Simulation summary

Calculations on B2 ScCd with r2SCAN yield a calculated band gap of 0.0 eV. Calculations on monoclinic GaAlO$_{3}$ [#12] (under +2.25% shear between [001] and [010]) with PBEsol yield a calculated band gap of 3.3 eV. Measurements on GaAlO3 (alloy, R-3c) find a band gap of 6.45 eV (film, XPS energy-loss onset). Calculations on anti-CdCl2-type cesium oxide (at 0.5 GPa) with PBE yield a calculated band gap of 1.2 eV. In experiments on Cs2O (R-3m) at ambient pressure, the band gap is 2.0 eV. With GW (G₀W₀@PBE), we obtain for Li$_{2}$VBiO$_{6}$ [#146] a calculated band gap of 2.3 eV.